DFT results

We ran PET-MAD-S 1.6 (machine-learned potential) on In3PAs2 (space group Imm2) and found that its min. optical phonon freq. at Γ (imag. as negative) is 55.67 cm⁻¹, its orientation-averaged phonon thermal conductivity at room temperature is 30.00 W m-1 K-1 and its direction-averaged lattice contribution to the thermal conductivity at room temperature with every element isotopically pure is 30.05 W m-1 K-1. When CdZnSnSe4 (space group I-4) (-1% biaxial strain in the (001) plane) is calculated with r2SCAN, the calculated direct band gap is 1.341 eV. When MgAs2O6 (space group C2/m) (on the lattice of MgV2O6) is calculated with HSE06, the calculated energy gap is 3.84 eV. When Heusler FeCo₂Ge (ε_[110] = -1.2%, uniaxial) is calculated with WC, the net magnetic moment μ is 1.35 μB/atom. Measurements on unstrained FeCo2Ge (Fm-3m) find a saturation moment per atom of 1.42 μB (polycrystal, saturation magnetisation at 5 K). When CaAg2Ge2 (space group I4/mmm) is calculated with r2SCAN, the formation energy from the elements is -0.32 eV per atom. We ran PBEsol on MgLa₂ZrO₆ (space group #146) and found that its bulk modulus B0 is 112 GPa. When Cu₂CdVS₂Se₂ (space group #42) is calculated with PBEsol, the V/N is 20.5 Å^3/atom. We ran r2SCAN on TaNbRuN₃ (space group #38) and found that its density of states N(E) averaged over approximately EF ± 0.2 eV is 0.268 states/eV per atom, its direction-averaged Drude plasma frequency is 3.307 eV and its direction-averaged ρλ is 21.35 10⁻¹⁶ Ω m². When La₂NiCu (space group #38) is calculated with MACE-MPA-0 (machine-learned potential), the shear modulus (VRH average) is 13.65 GPa, the Hill-averaged Young's modulus is 37.19 GPa, the Poisson's ratio νH in the Hill approximation is 0.362, the speed of sound (longitudinal, polycrystalline) is 3.027 km s⁻¹, the vt (polycrystal) is 1.407 km s⁻¹ and the elastic-constant Debye temperature TD is 163.3 K. When HfS (space group P63/mmc) is calculated with r2SCAN, the density of states N(E) averaged over approximately EF ± 0.4 eV is 0.319 states/eV per atom. When PdSnS₂ (space group #166) is calculated with PBEsol, the bulk modulus B0 is 95 GPa. We ran WC on MgCuP (space group P-62m) and found that its calculated energy gap is 0.00 eV. We ran HSE06 on FeRh₂In (space group #123) (under uniaxial strain of -4.5% in the [100] direction, other dimensions fixed) (remark: without LO-TO splitting) and found that its highest phonon wavenumber at q = 0 (without LO–TO splitting) is 278 cm⁻¹. When Mg₂Li (space group #15) is calculated with LDA, the V/N is 20.2 Å^3/atom. We ran HSE06 on ordered BaAs₀.₂₅P₂.₇₅ (space group #1) and found that its V/N is 25.5 Å^3/atom. When LiSnNO (space group #160) is calculated with SevenNet-l3i5 (machine-learned potential) (remark: without LO-TO splitting), the highest phonon wavenumber at q = 0 (without LO–TO splitting) is 578 cm⁻¹.